{"formula": "BN", "sg": "F-43m, no. 216", "case": "+1% biaxial strain in the (111) plane", "lab value": "BN (cubic, F-43m): hole mobility 500 cm²/(V s) (300 K, p-type, acceptor concentration 5e18 cm-3); unstrained BN (cubic, F-43m): electron mobility 200 cm²/(V s) (300 K)", "xc": "PBEsol on HSE06 bands + spin-orbit coupling", "electron mobility at 300 K (mean over directions) [cm²/(V s)]": 977.7, "electron mobility at 300 K (in the strained plane, on average) [cm²/(V s)]": 954.3, "electron mobility at 300 K (normal to the strained plane) [cm²/(V s)]": 1024, "hole mobility at 300 K (mean over directions) [cm²/(V s)]": 347.4, "hole mobility at 300 K (in the strained plane, on average) [cm²/(V s)]": 219.9, "hole mobility at 300 K (normal to the strained plane) [cm²/(V s)]": 602.4}
{"formula": "3C-SiC", "sg": "F-43m, no. 216", "case": "+2% uniaxial strain along [001], other dimensions held", "lab value": "unstrained SiC (3C, F-43m): smallest direct gap 6.0 eV (298 K)", "xc": "GW (G₀W₀@PBE)", "theoretical smallest direct gap [eV]": 5.560}
{"formula": "RuRhAl2", "sg": "P4/mmm", "case": "1 + 1 superlattice", "xc": "PBEsol", "resistivity from phonons at 300 K (in the basal plane) [μΩ cm]": 6.928, "resistivity from phonons at 300 K (along c) [μΩ cm]": 5.595, "electron-phonon coupling constant λ": 0.212, "electrons' mean free path at 300 K [nm]": 19.08}
{"formula": "TiWAl2", "sg": "P4/mmm", "xc": "PBEsol", "volume [Å³ per atom]": 15.4}
{"formula": "WSi3C4", "sg": "P3m1, no. 156", "xc": "PBEsol", "volume [Å³ per atom]": 10.9}
{"formula": "tetragonal TiPbO3", "case": "at 8 GPa", "xc": "HSE06", "theoretical smallest direct gap [eV]": 2.878}
{"formula": "CaWO4", "sg": "I41/a", "lab value": "C44 33.609 GPa (single crystal), Poisson's ratio 0.29, longitudinal speed of sound 4.697 km/s (tetragonal, 293 K, Hill average of single-crystal elastic constants), transverse speed of sound 2.466 km/s (tetragonal, 293 K, Hill average of single-crystal elastic constants), Debye temperature 349.1 K (tetragonal, 293 K, from elastic constants, Hill average of single-crystal elastic constants)", "xc": "PET-OMAD-S (machine-learned potential)", "elastic constant C44 [GPa]": 28.00, "highest zone-centre vibration of the computed cell [cm⁻¹]": 897.2, "Poisson's ratio (Hill average)": 0.345, "longitudinal speed of sound in a polycrystal [km/s]": 4.389, "transverse speed of sound in a polycrystal [km/s]": 2.136, "elastic Debye temperature [K]": 305.3}
{"formula": "layered CoLiO2", "case": "-1.2% biaxial strain in the (0001) plane", "lab value": "unstrained CoLiO2 (R-3m): volume 8.04 Å³/atom (298 K, diffraction)", "xc": "PET-OMat-S (machine-learned potential)", "volume [Å³ per atom]": 8.0}